Simulation summary

When Pb2SnSe3 [P-3m1, no. 164] is calculated with SevenNet-0 (machine-learned potential), the G_VRH is 18.41 GPa, the Young's modulus E in the Hill approximation is 48.23 GPa, the elastic constant C11 is 66.73 GPa, the elastic constant C12 is 25.28 GPa, the elastic constant C13 is 35.69 GPa and the elastic constant C33 is 53.57 GPa. We ran LDA on Sn4C3Ge [R3m] and found that its cell volume per atom is 17.7 Å³ per atom. When LiCaFeF6 [P-31c, no. 163] is calculated with r2SCAN, the net magnetic moment μ is 0.56 μB per atom. We ran MACE-MPA-0 (machine-learned potential) on YGaAl2N4 [Cm] and found that its G_VRH is 55.79 GPa, its Young's modulus E in the Hill approximation is 148.8 GPa, its Poisson's ratio (Voigt–Reuss–Hill average) is 0.334, its aggregate compressional wave velocity VP is 7.158 km/s, its speed of sound (shear waves, polycrystal) is 3.574 km/s and its elastic Debye temperature θD is 510.8 K. When Y3ScRh4 [Im-3m, no. 229] is calculated with PBE, the bulk modulus B0 is 115 GPa. We ran PBE on barium iron tantalate [P4/mmm, no. 123] (remark: not the ground state) and found that its mass per unit volume is 7.332 g/cm3, its mean distance to the closest neighbouring atom is 2.159 angstrom, its a-axis lattice constant is 4.028 angstrom, its c-axis length is 8.480 angstrom and its mean distance d_avg of the 6 nearest atoms from the Fe site is 2.096 angstrom. We ran EAM (force field) on Fe7PtPd6 [P4/mmm, no. 123] and found that its wavenumber of the lowest-lying optical phonon at the Brillouin zone centre (negative if imaginary) is 34.18 cm⁻¹. We ran r2SCAN on AuCu3Sn4 [P2/m, no. 10] ((001)-plane biaxial strain: +1.5%) and found that its density of electronic states g(E) within roughly 0.2 eV on either side of the Fermi level is 0.311 states/eV per atom. We ran LDA on W2Mo2S5Se3 [Pm] (-2.4% uniaxial strain along [100]) and found that its computed smallest direct gap is 1.176 eV. When anatase-type zirconia [I41/amd, no. 141] is calculated with SevenNet-0+D3(BJ) (machine-learned potential), the wavenumber of the lowest-lying optical phonon at the Brillouin zone centre (negative if imaginary) is 130.8 cm⁻¹. When Mn6PbGeC2 [P4/mmm, no. 123] is calculated with revPBE, the largest on-site spin moment is 2.930 Bohr magnetons. We ran PBEsol on ordered CdS0.4Se0.4Te0.2 [R3m, no. 160] and found that its heat of formation is -0.52 eV per atom. We ran LDA on Na4AsBr [I4/mmm, no. 139] ((001)-plane biaxial strain: -3%) and found that its cell volume per atom is 25.2 Å³ per atom. As measured, unstrained Ba2TiZrO6 (alloy, Pm-3m) has a band gap of 3.3 eV (diffuse reflectance). When Ba2TiZrO6 [P4/mmm] (+2% uniaxial strain along [100]) is calculated with r2SCAN, the computed band-gap energy is 2.60 eV. When Zr2CO [Fd-3m, no. 227] is calculated with PBEsol (remark: doubtful: it includes the strain energy of another functional's geometry), the total-energy difference E − E(ordered R-3m) is -3.149 meV atom⁻¹. When Sc2PbHfO6 [R-3, no. 148] (external pressure of 3 GPa) is calculated with PBEsol, the a-axis lattice constant is 5.634 angstrom, the c-axis length is 15.05 angstrom, the mass per unit volume is 6.883 g/cm3, the mean distance to the closest neighbouring atom is 2.074 angstrom and the mean distance d_avg of the 6 nearest atoms from the Sc site is 2.145 angstrom. When CsGaF4 [I-4m2, no. 119] is calculated with GW (G₀W₀@PBE), the computed smallest direct gap is 9.649 eV. When TiWO5 [Amm2] (+2.4% biaxial strain in the (001) plane) is calculated with PET-OMAD-S (machine-learned potential), the E_strain is 22.51 meV atom⁻¹ and the average in-plane stress (tensile positive) is 11.09 GPa. We ran PBE+D3(BJ) on SbF4I [P4/nmm] and found that its mass per unit volume is 4.563 g/cm3, its mean distance to the closest neighbouring atom is 2.138 angstrom, its a-axis lattice constant is 6.615 angstrom, its c-axis length is 5.400 angstrom and its mean distance d_avg of the 4 nearest atoms from the Sb site is 1.902 angstrom. When MoRu [P-6m2, no. 187] ((0001)-plane biaxial strain: -0.8%) is calculated with PBEsol (remark: without LO-TO splitting), the highest optical phonon frequency at Γ is 163 cm⁻¹. When a sheet of Pt3SeS5 is calculated with PBEsol, the computed smallest direct gap is 1.833 eV. When ordered Ti0.5Zr0.5SiO4 [I-4m2, no. 119] is calculated with SevenNet-0 (machine-learned potential), the heat of formation is -2.94 eV per atom. Experiment gives InF3 (R-3c) a volume of 15.19 Å³/atom (diffraction). When indium fluoride [Pm-3m, no. 221] is calculated with PET-MAD-S 1.6 (machine-learned potential), the cell volume per atom is 17.6 Å³ per atom. Experimentally, Mg0.25Zn0.75O (alloy, P63mc) has a band gap of 3.83 eV (film, optical absorption). When ordered Mg0.25Zn0.75O [P3m1, no. 156] ((0001)-plane biaxial strain: +1%) is calculated with optB88-vdW, the computed smallest direct gap is 1.180 eV.